DFT results

## trigonal TaWSe$_2$Te$_2$ (#156), ε$_{biax}$ = +1% in the (0001) plane
HSE06 hybrid DFT results
DOS within ~0.2 eV of E$_F$: 0.389 states/eV per atom

## hexagonal Sc$_2$SbBi (#194), ε$_{biax}$ = +1% in the (0001) plane
DFT-LDA results
DOS within ~0.2 eV of E$_F$: 0.240 states/eV per atom
elastic strain energy: 1.660 meV per atom
mean biaxial stress (tension positive): 1.022 GPa

## tetragonal ZrRuCoP$_2$ (#119)
MS1 results
DOS within ~0.2 eV of E$_F$: 0.366 states/eV per atom

## Zr3In (Pm-3n)
GGA-PBEsol results
DOS within ~0.2 eV of E$_F$: 1.127 states/eV per atom
G$_H$: 53.91 GPa
Hill Young's modulus E$_H$: 138.3 GPa
elastic stiffness c11: 203.6 GPa
elastic stiffness c12: 57.64 GPa
elastic stiffness c44: 43.93 GPa

## orthorhombic V$_2$B$_3$ (#63), uniaxially strained by +3% along [100]
DFT-LDA results
DOS within ~0.2 eV of E$_F$: 0.418 states/eV per atom

## orthorhombic germanium telluride (#36), cell parameters taken from SiTe
r2SCAN+rVV10 results
DOS within ~0.2 eV of E$_F$: 0.173 states/eV per atom
avg. Fermi velocity v$_F$: 3.412 10⁵ m/s

## hexagonal Ti$_2$PdN (#194)
mBEEF results
DOS within ~0.2 eV of E$_F$: 0.725 states/eV per atom

## RuCuAl2 (Fm-3m)
GGA-PBEsol results
DOS within ~0.2 eV of E$_F$: 0.403 states/eV per atom
avg. Fermi velocity v$_F$: 6.894 10⁵ m/s
G$_H$: 56.51 GPa
Hill Young's modulus E$_H$: 153.1 GPa
elastic stiffness c11: 201.0 GPa
elastic stiffness c12: 162.5 GPa

## kagome iron germanide
rev-vdW-DF2 results
DOS within ~0.2 eV of E$_F$: 0.845 states/eV per atom
spin polarisation in the vicinity of the Fermi level: -46.21 %
largest local magnetic moment (spin contribution): 1.450 Bohr magnetons
measured: ordered moment 1.5 μB (B35-type hexagonal kagome (CoSn type), single crystal, for Fe, neutron scattering)

## HfMnAu4 (C2/m)
GGA-PBEsol results
DOS within ~0.2 eV of E$_F$: 0.379 states/eV per atom
spin polarisation in the vicinity of the Fermi level: 32.20 %
G$_H$: 49.36 GPa
Hill Young's modulus E$_H$: 134.2 GPa
largest local magnetic moment (spin contribution): 4.018 Bohr magnetons
Poisson's ratio ν$_H$ in the Hill approximation: 0.359

## CaNiAsN (P4/nmm)
HSE03 results
DOS within ~0.2 eV of E$_F$: 0.347 states/eV per atom

## Sc3Ru2Ir (P4/mmm)
DFT-LDA results
DOS within ~0.2 eV of E$_F$: 0.562 states/eV per atom

## tetragonal Mg$_3$CuAg$_2$ (#123)
MS-PBEl results
DOS within ~0.2 eV of E$_F$: 0.305 states/eV per atom

## orthorhombic Zr$_2$V$_2$CN$_3$ (#65)
optPBE-vdW results
DOS within ~0.2 eV of E$_F$: 0.565 states/eV per atom

## trigonal TaV$_2$W$_3$C$_3$ (#156), cell parameters taken from TaNb$_2$W$_3$C$_3$
AM05 results
DOS within ~0.2 eV of E$_F$: 0.446 states/eV per atom

## cubic Ti$_2$MoGa (#225)
r2SCAN meta-GGA results
DOS within ~0.2 eV of E$_F$: 0.605 states/eV per atom
avg. Fermi velocity v$_F$: 3.602 10⁵ m/s
G$_H$: 62.05 GPa
Hill Young's modulus E$_H$: 165.0 GPa
elastic stiffness c11: 216.9 GPa
elastic stiffness c12: 134.1 GPa